Calculated properties

DFT-r2SCAN gives Zn$_2$Pb$_3$S$_3$Se$_2$ (space group R$\bar{3}$m) a volume of 23 Å³ per atom.
DFT-PBEsol gives RuPd$_2$NiGe$_2$ (space group P$\bar{4}$m2) a volume of 14 Å³ per atom.
DFT (LDA) gives VFe$_3$ (space group Pm$\bar{3}$m) a volume of 10 Å³ per atom.
SevenNet-0 (machine-learned potential) gives Ga2PAs (space group P3m1) (-1% biaxial strain in the (0001) plane) a volume of 22 Å³ per atom.
SG4 predicts that Y$_6$Zn$_2$AlIn$_3$ (space group I4mm) has a volume of 24 Å³ per atom.
DFT-r2SCAN predicts that MnRuNiAl (space group F$\bar{4}$3m) has a volume of 13 Å³ per atom.
TM predicts that Re3Si (space group Pm-3n) has a volume of 14 Å³ per atom.
OFR2 predicts that VFe (space group Pm-3m) has a volume of 12 Å³ per atom. Experimentally, it has a volume of 12.32 Å³/atom (diffraction).